{"compound": "L12 Pd3Ti", "system": "Li substitutional on Pd (Li_Pd), 1/24 substitution", "method": "DFT-LDA", "remark": "doubtful: it includes the strain energy of another functional's geometry", "substitution energy [eV]": 1.0}
{"compound": "Fe-Pd-Ni compound FePd4Ni7", "space_group": "#10", "method": "PET-OMat-S (machine-learned potential)", "enthalpy of formation [eV per atom]": 0.0}
{"compound": "RbAgS3", "space_group": "C2/c", "method": "GGA-PBEsol", "enthalpy of formation [eV per atom]": -0.4}
{"compound": "Ba-Mg-Ag-Zn compound BaMg2AgZn", "space_group": "#107", "system": "Cd substitutional on Ag (Cd_Ag), 1/9 substitution", "method": "r²SCAN", "a-axis length [Å]": 4.624, "cell parameter along the c axis [Å]": 12.38, "average of the 5 shortest interatomic distances from the doping site [Å]": 2.918, "relative change in volume per atom [%]": 0.633}
{"compound": "Ti3NbC2N2", "space_group": "R3m", "system": "S substituting for C (next to 6 Ti), 1 in 8", "method": "BEEF-vdW", "remark": "doubtful: it includes the strain energy of another functional's geometry", "substitution energy [eV]": 0.1}
{"compound": "ZnCdGeO4", "space_group": "#63", "method": "r²SCAN", "a-axis length [Å]": 6.015, "b lattice parameter [Å]": 9.200, "cell parameter along the c axis [Å]": 6.309}
{"compound": "cerium nickel antimonide CeNiSb2", "space_group": "#129", "system": "neutral Ce monovacancy (V_Ce), relative to the pure elements, supercell of 32 atoms", "method": "PET-OMat-S (machine-learned potential)", "defect formation enthalpy ΔHf [eV]": 3.7}
{"compound": "strontium nickel germanide Sr2NiGe2", "space_group": "#12", "system": "(010) face, 4.3 Å thick film", "method": "SG4", "work function φ [eV]": 2.4}
{"compound": "InGaAl3As5", "space_group": "Cm", "system": "(010) surface, 8.1 Å film", "method": "MS1", "IP [eV]": 5.4}
{"compound": "Cu2HgSnS4", "space_group": "Pmn21", "system": "As substituting for S (site 3 of 3), 6.25% As", "method": "HSE", "calculated max. energy gap near EF [eV]": 0.569, "calculated energy gap between occupied and unoccupied states [eV]": 0.000, "lab value": "undoped Cu2HgSnS4 (I-42m): optical gap = 0.9 eV (at an unstated temperature)"}
{"compound": "PdTeO3", "space_group": "#11", "system": "two-dimensional (2D) nanosheet, 1 monolayer", "method": "HISS+SOC", "CBM effective mass [m_0]": 1.34}
{"compound": "Zn3Mg2S4Te", "space_group": "#8", "system": "neutral Cu interstitial defect (Cu_i), relative to the pure elements, supercell of 30 atoms", "method": "GGA-PBEsol", "defect formation enthalpy ΔHf [eV]": 1.6}
{"compound": "Na2HOBr", "space_group": "P21/m", "system": "neutral Na vacancy (4-fold site), 30-atom cell", "method": "optB88-vdW", "remark": "doubtful: the moment doesn't fit the electron count, so bands are partly filled on this k-mesh", "calculated max. energy gap near EF [eV]": 3.810, "calculated energy gap between occupied and unoccupied states [eV]": 0.000}
{"compound": "TiCoNiZn", "space_group": "F-43m", "system": "Ir substituting for Co, 1 in 8", "method": "GGA-PBEsol", "remark": "doubtful", "net spin magnetization integrated over the cell [Bohr magnetons]": 0.666, "maximum local spin moment [Bohr magnetons]": 0.162}
{"compound": "SnAg2MgTeSe3", "space_group": "#8", "method": "SevenNet-l3i5 (machine-learned potential)", "compression modulus [GPa]": 41}
{"compound": "LaPdPt3Al3", "space_group": "P2/m", "method": "GGA-PBEsol", "R(589 nm) [%]": 60.03, "RI at 589 nm": 1.961, "imaginary refractive index (589 nm)": 3.295, "RI at 193 nm": 1.713, "imaginary refractive index (193 nm)": 1.694}
{"compound": "Mg-Ag-In compound MgAg3In3", "space_group": "#148", "system": "(0001) face, 11.1 Å thick film", "method": "r²SCAN", "surface energy [J/m^2]": 0.9}
{"compound": "CsClF2", "space_group": "#58", "system": "(010) face, 7.6 Å thick film", "method": "r2SCAN+D3(BJ)-ATM", "IP [eV]": 7.3}
{"compound": "Ni-Ag-Al compound NiAgAl2", "space_group": "#123", "method": "HISS", "electronic density of states near the Fermi level (within about 0.4 eV) [states/eV per atom]": 0.183}
{"compound": "CaMnSb2", "space_group": "P4/nmm", "system": "(100) surface, 10.7 Å film", "method": "GGA-PBEsol", "remark": "not the ground state", "electronic density of states near the Fermi level (within about 0.2 eV) [states/eV per atom]": 0.682, "electron spin polarization in an energy window around EF [%]": -5.50, "maximum local spin moment [Bohr magnetons]": 2.858}
{"compound": "LaPt4Ag", "space_group": "F-43m", "system": "Pd substituting for Pt, 1 in 16", "method": "MS0", "remark": "doubtful: it includes the strain energy of another functional's geometry", "substitution energy [eV]": 0.2}
{"compound": "CoTeI", "space_group": "C2/m", "system": "sheet, 2 layers", "method": "LDA+U", "electron affinity (EA) [eV]": 4.4}
{"compound": "gallium aluminum nitride Ga2AlN3", "space_group": "#157", "system": "neutral Ga monovacancy (V_Ga) (site 2 of 2), 36 atoms/cell", "method": "GGA-PBEsol", "net spin magnetization integrated over the cell [Bohr magnetons]": 3, "maximum local spin moment [Bohr magnetons]": 0.525}
{"compound": "Rh2In9", "space_group": "P21/c", "system": "(001) surface, 4.8 Å film", "method": "GGA-PBEsol", "surface energy [J/m^2]": 1.0}
{"compound": "Rh-Co-Ni-Al compound RhCoNi4Al6", "space_group": "#25", "system": "neutral Ni monovacancy (V_Ni) (site 4 of 4), relative to the pure elements, supercell of 24 atoms", "method": "HSE", "remark": "doubtful: it includes the strain energy of another functional's geometry", "defect formation enthalpy ΔHf [eV]": 1.4}
{"compound": "chalcopyrite CuAlS2", "space_group": "I-42d", "system": "Sn substituting for Cu, 1 in 10", "method": "GGA-PBEsol", "remark": "doubtful: the moment doesn't fit the electron count, so bands are partly filled on this k-mesh", "net spin magnetization integrated over the cell [Bohr magnetons]": 0.607, "maximum local spin moment [Bohr magnetons]": 0.077}
{"compound": "Mo3NbS4Se4", "space_group": "#187", "system": "neutral S on the Se site (S_Se) (next to 3 Mo), 36 atoms/cell", "method": "GFN1-xTB (tight binding)", "remark": "doubtful: it relaxed to a cell whose proportions differ from the given one's by over 8%", "electronic density of states near the Fermi level (within about 0.4 eV) [states/eV per atom]": 0.344}
{"compound": "Sc4CoRh5Sn4", "space_group": "Pm", "method": "HSE", "electronic density of states near the Fermi level (within about 0.4 eV) [states/eV per atom]": 0.316, "ΔE_mix vs. R3m Sc2Rh3Sn2 and R3m Sc2Co3Sn2 [meV atom⁻¹]": 8.044}
{"compound": "Ca-In compound Ca5In", "space_group": "#123", "system": "Ag substitutional on In (Ag_In), 1/4 substitution", "method": "DFT-LDA", "electronic density of states near the Fermi level (within about 0.4 eV) [states/eV per atom]": 1.022}
{"compound": "θ-CuAl2", "system": "(101) face, 7.5 Å thick film", "method": "PET-OMat-S (machine-learned potential)", "surface energy [J/m^2]": 1.1}
{"compound": "HfTeHI", "space_group": "#160", "system": "two-dimensional (2D) nanosheet, 1 monolayer", "method": "rVV10", "cleavage energy Ecl [J/m^2]": 0.4}
{"compound": "Ag-Al compound Ag2Al", "space_group": "#11", "method": "r²SCAN", "a-axis length [Å]": 4.802, "b lattice parameter [Å]": 2.999, "cell parameter along the c axis [Å]": 7.208, "density [g/cm3]": 8.110, "⟨dNN⟩ [Å]": 2.731, "lattice angle β of the conventional cell [degrees]": 106.8, "lab value": "Ag2Al (Mg type (hP2), P63/mmc): density = 8.12 g/cm³"}